Computed values

rock-salt GaN (Fm-3m, No. 225)
functional: PET-OMAD-S+D3(BJ) (machine-learned potential)
ΔE relative to the WZ phase: 382.0 meV per atom

ilmenite-type GeMgO3, under an applied pressure of 2.5 GPa
functional: DFT (PBEsol)
calculated min. direct gap: 4.187 eV
experimental value: GeMgO3 (Pbca) at ambient pressure: optical gap = 5.68 eV (polycrystal, 295 K, diffuse reflectance)

BaSrGe2O6 (P4/mmm)
functional: SevenNet-0 (machine-learned potential)
shear modulus (VRH average): 99.12 GPa
Young's modulus E in the Hill approximation: 243.9 GPa
second-order elastic constant C11: 246.5 GPa
second-order elastic constant C12: 104.4 GPa
second-order elastic constant C13: 100.9 GPa
second-order elastic constant C33: 249.9 GPa

PdPtSi2 (P21/m, No. 11), under biaxial strain of -3% in the (001) plane
functional: DFT (PBEsol)
calculated electronic band gap: 0.0 eV

Na2NbBiO6 (R-3)
functional: DFT (r2SCAN)
remark: doubtful: it includes the strain energy of another functional's geometry
ΔEf: -1.9 eV per atom

ordered InSbSe1.5Te1.5 (Imm2, No. 44)
functional: DFT (PBEsol)
remark: doubtful
mean density of states in a window of roughly ±0.2 eV centred on EF: 0.378 states/eV per atom

Ag3Cu3Sn2 (P-6m2, No. 187)
functional: DFT (r2SCAN)
volume: 17 Å3/atom

MgCdZn8Se10 (P3m1), +3% biaxial strain in the (10-10) plane, other dimensions held
functional: DFT (PBEsol)
hole effective mass (harmonic mean over directions): 0.389 m_0
strain energy: 16.93 meV per atom
mean in-plane stress σ∥ (positive = tensile): 3.768 GPa

Al2Bi3In (P3m1, No. 156), lattice fixed to that of InAl2Sb3
functional: PET-OMat-S (machine-learned potential)
bulk modulus B0: 56 GPa

ordered Sr0.5Ca0.5TiO3 (P4/mmm, No. 123), lattice fixed to that of SrCaHf2O6
functional: hybrid DFT (HSE06)
calculated electronic band gap: 2.9 eV

HfWSe2Te2, sheet
functional: DFT (PBE)
remark: doubtful
workfunction: 4.8 eV

As2Se3V3 (P-62m, No. 189)
functional: DFT (LDA)
remark: not the ground state
total magnetic moment per atom: 0.4 μB/atom

AgBiP2Se6, atomically thin sheet, +1.5% equibiaxial in-plane strain
functional: HSE06@PBE
VBM depth below vacuum: 6.3 eV

Ag4In2SnSb (Pmm2), at 3 GPa
functional: PBE+D3
mean density of states in a window of roughly ±0.2 eV centred on EF: 0.379 states/eV per atom

chalcopyrite As2CdSn
functional: optB88-vdW
volume: 30 Å3/atom

Sc3In2N5 (I4/mmm), -2% biaxial strain in the (001) plane
functional: PET-OMat-S (machine-learned potential)
volume: 12 Å3/atom

BaO6PbZr2 (Pmm2, No. 25)
functional: DFT (LDA)
a-axis length: 4.118 Å
unit cell dimension b: 8.226 Å
lattice parameter c: 4.158 Å
crystal density: 7.345 g cm⁻³
longest Ba–X distance (X = first-shell neighbor): 3.109 Å

Cu2InAlO4 (C2/m)
functional: DFT (PBE)
volume: 12 Å3/atom

ordered Sn1.5Ge0.5C (P3m1, No. 156)
functional: DFT (PBEsol)
volume: 20 Å3/atom

AsB6N5 (P-62m, No. 189)
functional: HSE06@PBE
calculated electronic band gap: 1.5 eV

InO4ScZn (R3m, No. 160)
functional: DFT (LDA)
second-order elastic constant C33: 241.3 GPa
second-order elastic constant C44: 53.99 GPa
ν (Hill average): 0.351
aggregate compressional wave velocity VP: 6.595 km/s
polycrystalline transverse sound velocity: 3.159 km/s
θD from elastic constants: 458.9 K

GaAlAsSb (R3m), +2% biaxial strain in the (10-10) plane, other dimensions held
functional: DFT (PBEsol)
mean nearest-neighbor separation: 2.543 Å
distance from arsenic to the closest atom in its first coordination shell: 2.509 Å
longest As–X distance (X = first-shell neighbor): 2.558 Å

Ni2SiTa (P4mm, No. 99)
functional: DFT (PBE)
bulk modulus B0: 197 GPa

h-BN (P63/mmc), -1.5% biaxial strain in the (0001) plane
functional: GFN1-xTB (tight binding)
electron effective mass: 0.71 m_0